Calculated properties

* LaUAs2 (P4/mmm, No. 123): PBEsol magnetic moment per atom 0.61 μ_B/atom
* Ba2CuF6 (Cmce, No. 64), neutral vacancy on the copper sublattice (V_{Cu}), 36-atom supercell: optPBE-vdW total spin moment per cell 2.999 Bohr magnetons, highest spin moment of any atom 0.911 Bohr magnetons
* zinc sulfide (C222, No. 21): rVV10 B_0 76 GPa; vs observed: ZnS (cubic, F-43m): bulk modulus = 77.1 GPa
* nickel disulfide, iridium atom occupying a nickel lattice site (Ir_{Ni}) in a sheet, sublattice concentration 1/8: HSE06 (remark: doubtful: it includes the strain energy of another functional's geometry) ΔE_sub 1.77 eV
* (001)-oriented HfZrCoAs surface (P21/m, No. 11), t_film = 14.0 Å: mBEEF electron work function 2.64 eV
* Sc2GaAlN4 (P2/m, No. 10), cadmium atom occupying an aluminum lattice site (Cd_{Al}), sublattice concentration 1/4: LMBJ computed largest eigenvalue gap in the neighborhood of the Fermi level 2.277 eV, computed energy of the lowest unoccupied state relative to the highest occupied state 0.000 eV
* AsP3 (R3, No. 146), neutral vacancy on the phosphorus sublattice (V_{P}), 36-atom supercell: RS-DDH computed largest eigenvalue gap in the neighborhood of the Fermi level 0.611 eV, computed energy of the lowest unoccupied state relative to the highest occupied state 0.611 eV, total spin moment per cell 1 Bohr magnetons, highest spin moment of any atom 0.252 Bohr magnetons
* 2H-ScCuO2 (P63/mmc, No. 194), silicon atom occupying an oxygen lattice site (Si_{O}), sublattice concentration 1/16: HSEsol computed largest eigenvalue gap in the neighborhood of the Fermi level 1.448 eV, computed energy of the lowest unoccupied state relative to the highest occupied state 0.449 eV; vs observed: undoped ScCuO2 (3-layer polytype, R-3m): optical gap = 3.88 eV (powder, UV-vis absorption spectra)
* (110)-oriented V2MoSi surface (Ama2, No. 40), t_film = 7.7 Å: r2SCAN+D3(BJ) (remark: doubtful: it includes the strain energy of another functional's geometry) surface energy γ 3.37 J/m2
* Sc4TeSe3Cl4 (Fmm2, No. 42): SG4 (remark: doubtful: it includes the strain energy of another functional's geometry) formation enthalpy -1.77 eV atom⁻¹
* RbMgIrCl6 (P312, No. 149): HSE06 computed largest eigenvalue gap in the neighborhood of the Fermi level 3.836 eV, computed energy of the lowest unoccupied state relative to the highest occupied state 3.836 eV
* (11-20)-oriented PbSnTe2 surface (R-3m, No. 166), t_film = 4.5 Å: SCAN conduction band minimum below the vacuum level 3.68 eV
* TiMo2NbC4 (P-1, No. 2), neutral niobium on the molybdenum site (Nb_{Mo}), 32-atom supercell: HSE06 density of states N(E) averaged over approximately E_F ± 0.4 eV 0.226 states/eV per atom
* Sc3C (R-3m, No. 166): MACE-MPA-0 (machine-learned potential) B_0 61 GPa
* CsK3Sc4Te8 (Imm2): PET-OMat-S (machine-learned potential) shear sound speed (polycrystalline) 1.951 km s⁻¹, Debye temperature (elastic) 199.2 K
* Cs3NaPb4 (P21/m), As substituting for Pb (5-fold site), 1 in 16: LDA (remark: doubtful: it includes the strain energy of another functional's geometry) ΔE_sub -0.06 eV
* Ru4Al3B2 (P4/mmm), neutral Al vacancy (next to 2 Al, 4 B and 8 Ru), 36-atom cell: PBEsol density of states N(E) averaged over approximately E_F ± 0.4 eV 0.437 states/eV per atom
* BaPt3 (R-3m, No. 166): HSE12s computed band gap 0.00 eV
* δ-chromium, vanadium substitutional (14-fold site), sublattice concentration 1/32: rev-vdW-DF2 (remark: doubtful: it includes the strain energy of another functional's geometry) ΔE_sub -0.11 eV
* PbGeTe6 (P4/mmm, No. 123): PBEsol computed band gap 0.00 eV
* Ti3VO8 (Immm), (010) surface, 9.7 Å film: r²SCAN valence band maximum below the vacuum level 6.32 eV
* ZnS2C2O6F6 (R-3, No. 148), two-dimensional (2D) nanosheet, number of layers: 1: r2SCAN+D3(BJ) valence band maximum below the vacuum level 7.98 eV
* (110)-oriented Fe2CoPt2Ni surface (P4mm, No. 99), t_film = 3.7 Å: r²SCAN electron work function 4.90 eV
* InAl5P4Sb2 (P1, No. 1), silicon atom occupying a phosphorus lattice site (Si_{P}) (site 2 of 4), sublattice concentration 1/12: r²SCAN ΔE_sub 1.82 eV
* BeCd3Te2Se2 (Cmm2): LAK computed band gap 1.42 eV
* TaNb2VN4 (P-6m2, No. 187), chromium atom occupying a vanadium lattice site (Cr_{V}), sublattice concentration 1/4: HSE06 (remark: doubtful: it includes the strain energy of another functional's geometry) ΔE_sub 3.03 eV
* MnRhNiGa (F-43m, No. 216): r²SCAN density of states N(E) averaged over approximately E_F ± 0.2 eV 0.278 states/eV per atom, average band velocity magnitude at E_F 6.849 10⁵ m/s, spin polarization near E_F 34.14 %, highest spin moment of any atom 3.858 Bohr magnetons
* Sc8Si3Te4Se (R-3m, No. 166), neutral vacancy on the scandium sublattice (V_{Sc}) (next to 3 Si and 3 Te), 32-atom cell, μ_i = μ_i(pure element): PBEsol defect formation energy 3.79 eV
* Ni5Sn7 (I4mm): r²SCAN lattice parameter a 8.325 Å, c 6.289 Å
* In2GaN3 (P31m), neutral N vacancy (next to 1 Ga and 3 In), 36-atom cell: HSE06 computed largest eigenvalue gap in the neighborhood of the Fermi level 1.915 eV, computed energy of the lowest unoccupied state relative to the highest occupied state 0.000 eV
* Cu4Al, thin film exposing the (110) face, ~12 Å thick ({210} of the parent cubic lattice), outermost Cu replaced by Ir: HISS density of states N(E) averaged over approximately E_F ± 0.2 eV 0.328 states/eV per atom
* (11-20)-oriented Pd2NiSn4 surface (R-3m, No. 166), t_film = 10.5 Å: PBEsol electron work function 4.54 eV